Crystal; Space group; Case; Functional; Remark; Highest Γ-point phonon frequency [cm-1]; measured
InGaS2; P-6m2; +4.5% biaxial strain in the (0001) plane; r2SCAN+rVV10; without LO-TO splitting; 311; -
strontium cerate (SrCeO3); P3m1; -; PBE; without LO-TO splitting; 496; -
CuAgCl2; P-4m2; -; PBEsol; without LO-TO splitting; 240; -
SnGe4S2Se3; R3m; -; PET-OMat-S (machine-learned potential); without LO-TO splitting; 261; -
ScInN2; P4/mmm; +1% uniaxial strain along [001]; r²SCAN; without LO-TO splitting; 511; -
CuAu-type LiBi; -; +2.4% uniaxial strain along [100], other dimensions held; MACE-MPA-0 (machine-learned potential); without LO-TO splitting; 228; -
AlB2-type tantalum diboride; -; +1.5% biaxial strain in the (0001) plane; LDA; without LO-TO splitting; 785; -
w-boron nitride; P63mc; -; LDA; without LO-TO splitting; 1135; BN (hexagonal, AA' stacking, P63/mmc): highest zone-centre phonon 1366 cm⁻¹ (Raman spectroscopy)